Simulation summary

[r2SCAN+U] NaGdTiO₄ (#57): cell volume per atom = 13 Å³/atom
[r²SCAN] CsSbSe₂ (#14): cell volume per atom = 37 Å³/atom; vs measured: volume = 35.65 Å³/atom (diffraction)